First-principles data

Crystal  Symmetry  experiment  Theory  Result
Na3HO  R3c  -  HSE06  computed direct band gap 3.90 eV
KLiN2O6  P-4, tetragonal  -  HSE06  computed direct band gap 5.52 eV
Li6MgBr6Cl2  Imm2  -  HSE06  computed direct band gap 6.07 eV
Al4As2O9  P-3c1, trigonal  -  HSE06  computed direct band gap 6.17 eV
bismuth tantalate  C2/c, monoclinic  BiTaO4 (P-1): band gap = 2.77 eV (powder, UV-visible diffuse reflectance)  HSE06  computed direct band gap 4.12 eV
sodium cuprate(III)  Pnma, orthorhombic  -  HSE06  computed direct band gap 3.25 eV
CaCs3F5  Immm, orthorhombic  -  r2SCAN  computed direct band gap 6.43 eV
C2KPdRb  P3m1, trigonal  -  HSE06  computed direct band gap 2.36 eV
BaI3Li  Pm-3m, cubic  -  HSE06  computed direct band gap 3.67 eV
Cd3Sb2Se6  I-43m  -  r2SCAN+rVV10  computed direct band gap 2.43 eV
H2O4RbTa  P31m, trigonal  -  PBE0  computed direct band gap 6.21 eV; ρ 5.60 g/cc
BiF5OPb2  Imm2, orthorhombic  -  PBEsol  computed direct band gap 3.64 eV
Hg(SCN)Cl  Pnma  -  HSE06  computed direct band gap 3.55 eV
Cs2ZnCl4  Pnma  -  HSE06  computed direct band gap 6.17 eV
Y2O2S  P63/mmc  -  HSE06  computed direct band gap 4.12 eV
HgS4SnTl2  I-42m, tetragonal  density = 6.876 g/cm³ (tetragonal, calculated from X-ray cell)  HSE06  computed direct band gap 1.64 eV; ρ 6.63 g/cc; energy relative to competing phases 14 meV atom⁻¹
K2O6WZr  Fm-3m, cubic  -  r2SCAN  computed direct band gap 2.35 eV
Br6Cs2NePd  Fm-3m, cubic  -  HSE06  computed direct band gap 1.90 eV
N2Na4O5  Fmmm, orthorhombic  -  HSE06  computed direct band gap 2.42 eV
CeFN  R-3m, rhombohedral  -  r2SCAN+rVV10  computed direct band gap 1.18 eV
BaFO2Sc  P4/mmm, tetragonal  -  HSE06+D3  computed direct band gap 5.32 eV; ρ 5.54 g/cc; energy relative to competing phases 81 meV atom⁻¹
ClCuHgSe  Pmc21, orthorhombic  -  HSE06  computed direct band gap 1.83 eV
ClNbO4  Cm, monoclinic  -  r2SCAN+rVV10  computed direct band gap 2.31 eV
GaLiMg3O5  Cm, monoclinic  -  HSE06  computed direct band gap 5.89 eV; ρ 4.23 g/cc